Computed values

Task: estimate the DFT-PBEsol result for CdZnTe2 (space group I-42d).
Answer: volume 31 Å³/atom

Q: What does DFT (r2SCAN) give for FrRb2Ag3As2 (space group R-3m) (at the lattice parameters of FrRb2Ag3P2) (remark: without LO-TO splitting)?
A: The highest zone-center phonon frequency is 239 cm-1.

Task: estimate the HISS+SOC result for Na2LiInI4 (space group I4/mmm).
Answer: mean electron effective mass 0.25 m_e

Q: What does DFT (r2SCAN) give for TiRuFeGe (space group F-43m)?
A: The hole mass (harmonic mean over directions) is 0.256 m_e.

Q: What does DFT-PBEsol give for Cs2SbOF5 (space group I4mm)?
A: The volume is 22 Å³/atom.

Q: What does DFT-PBEsol give for Cd2ZnTe3 (space group Cmc21)?
A: The mean electron effective mass is 0.07 m_e.

Q: What does DFT (r2SCAN) give for CdGe2O2Br2 (space group C2/m)?
A: The theoretical band gap is 2.5 eV.

Q: What does HISS give for alpha-ZnP2 (space group P43212) (-1.5% axial strain in the [001] direction)?
A: The theoretical smallest direct gap is 2.460 eV.
When unstrained ZnP2 (P43212) is measured, the smallest direct gap is 2.46 eV (at an unstated temperature).

Q: What does PET-OMAD-S+D3(BJ) (machine-learned potential) give for Na2HgBr2Cl2 (space group Cmmm)?
A: The formation energy is -1.4 eV/atom.

Q: What does DFT (LDA) give for GeSi5 (space group P2/m)?
A: The formation energy is 0.0 eV/atom.

Task: estimate the HISS+SOC result for La3CSn (space group Pm-3m).
Answer: theoretical band gap 0.0 eV

Task: estimate the rVV10 result for NbSn3S8 (space group P-3m1).
Answer: volume 23 Å³/atom

Q: What does DFT-PBEsol give for Ca2CuN2 (space group I4/mmm)?
A: The formation energy is -0.7 eV/atom.

Task: estimate the HISS result for BaMgAlSn2 (space group I-4m2) (under +2.25% shear between [001] and [100]).
Answer: density of states within about 0.2 eV of the Fermi level 0.386 states/eV per atom, energy relative to the unstrained cell 1.001 meV/atom and shear stress 0.455 GPa

Task: estimate the r²SCAN+SOC result for NbRuCu (space group I4mm).
Answer: theoretical band gap 0.0 eV

Q: What does hybrid DFT (HSE06) give for Cd2Zn3Se3Te2 (space group R3m) (remark: without LO-TO splitting)?
A: The highest zone-center phonon frequency is 230 cm-1.